Calculated properties

rhombohedral AlInN2 (R3m)
functional: DFT (PBE)
volume: 13.2 Å^3/atom

tetragonal Co2ZrSi2 (I4/mmm), -1% biaxial strain in the (110) plane
functional: DFT (PBE)
volume: 13.4 Å^3/atom

rhodplumsite (Rh3Pb2S2)
functional: optB88-vdW
volume: 19.4 Å^3/atom

beta-NiMn, at 4 GPa
functional: MEAM (force field)
volume: 11.4 Å^3/atom
measured: NiMn (Pm-3m) at ambient pressure: volume = 13.23 Å³/atom (diffraction)

trigonal PbMgS2 (P3m1)
functional: DFT (PBEsol)
volume: 27.7 Å^3/atom

HfC (R3m), -2.4% biaxial strain in the (11-20) plane
functional: DFT (PBEsol)
volume: 15.2 Å^3/atom

trigonal SiGe (P3m1)
functional: RPBE
volume: 22.6 Å^3/atom

W3Mo5 (C2/m)
functional: DFT (PBEsol)
volume: 15.4 Å^3/atom

rhombohedral Mn3Co3C8 (R-3m)
functional: DFT (PBE)
volume: 9.1 Å^3/atom

rutile-type SiO2
functional: PET-OMAD-S (machine-learned potential)
volume: 7.9 Å^3/atom
measured: volume = 7.75 Å³/atom (diffraction)

MoVTe4 (P-6m2)
functional: optB88-vdW
volume: 26.8 Å^3/atom

rhombohedral FePd (R-3m)
functional: EAM (force field)
volume: 13.3 Å^3/atom

rhombohedral La5YO9 (R3), +3.6% biaxial strain in the (0001) plane
functional: DFT (PBE)
volume: 16.6 Å^3/atom

monoclinic W4SeS7 (Cm)
functional: r2SCAN+D3(BJ)
volume: 18.3 Å^3/atom

rhombohedral C (R-3)
functional: DFT (r2SCAN)
volume: 5.6 Å^3/atom
measured: C (Fd-3m): volume = 5.67 Å³/atom (293 K, diffraction)

monoclinic SnGeTe2 (Cm)
functional: PW91
volume: 30.4 Å^3/atom

monoclinic Bi3SbPO4Cl (Cm), -1.2% biaxial strain in the (001) plane
functional: DFT (PBE)
volume: 18.9 Å^3/atom

orthorhombic SnS (Cmce)
functional: rev-vdW-DF2
volume: 25.2 Å^3/atom
measured: SnS (Pnma): volume = 24.54 Å³/atom (diffraction)

rhombohedral YInN2 (R-3m)
functional: DFT (PBEsol)
volume: 13.4 Å^3/atom

3C-SiC (F-43m)
functional: optB88-vdW
volume: 10.5 Å^3/atom
measured: volume = 10.35 Å³/atom (diffraction)

monoclinic Ga2AlP3 (Cm), Cm order with 44% unlike pairs
functional: PET-OMAD-S (machine-learned potential)
volume: 20.2 Å^3/atom

Y5Si3H (P63/mcm)
functional: PET-MAD-S 1.6 (machine-learned potential)
volume: 21.7 Å^3/atom

rhombohedral In3Ga2P2As3 (R3m), +1% biaxial strain in the (0001) plane
functional: WC
volume: 25.8 Å^3/atom

cubic Fe22InC6 (Fm-3m)
functional: DFT (PBE)
volume: 10.1 Å^3/atom

tetragonal Sr2AlNbO6 (P4/mmm)
functional: DFT (PBE)
volume: 12.3 Å^3/atom

Cd4ZnSeS4 (Cm), -1.2% uniaxial strain along [010]
functional: DFT (PBEsol)
volume: 23.9 Å^3/atom

orthorhombic Ba2CaAs2 (Cmc21), +2.4% biaxial strain in the (001) plane
functional: PET-MAD-S 1.6 (machine-learned potential)
volume: 36.9 Å^3/atom

monoclinic GdVO3 (P21/c)
functional: PBE+U
volume: 12.0 Å^3/atom

cubic SrTiO3 (Pm-3m)
functional: PBE+D2
volume: 12.0 Å^3/atom
measured: volume = 11.85 Å³/atom (diffraction)

m-HfO2
functional: SevenNet-l3i5 (machine-learned potential)
volume: 11.7 Å^3/atom
measured: volume = 11.53 Å³/atom (diffraction)

Li3OCl (Pm-3m)
functional: SevenNet-0 (machine-learned potential)
volume: 11.9 Å^3/atom

trigonal Sc2Ge2Te5 (P-3m1)
functional: rev-vdW-DF2
volume: 28.5 Å^3/atom